Formula & Space group & System & Method & Remark & Result & measured \\
\hline
AgRh$_{6}$Cr & P4/mmm & - & PBEsol+DMFT & - & largest persistent d-electron local moment in the paramagnet 0.842 μ_B; largest instantaneous d-shell magnetic moment 2.272 μ_B; quasiparticle mass enhancement factor m*/m$_{b}$ 1.363 & - \\
In$_{5}$Fe & I4/mcm & - & PET-OMat-S (machine-learned potential) & without LO-TO splitting & highest phonon wavenumber at q = 0 (without LO–TO splitting) 215 cm-1 & - \\
double perovskite NbYBa$_{2}$O$_{6}$ & - & ε$_{biax}$ = +0.8% in the (001) plane & r2SCAN & - & mean atomic volume 15.3 Å³/atom & unstrained NbYBa2O6 (Fm-3m): volume = 14.99 Å³/atom (diffraction) \\
InScB$_{2}$O$_{6}$ & R$\bar{3}$ & - & PBEsol & - & E$_{f}$ -2.60 eV per atom & - \\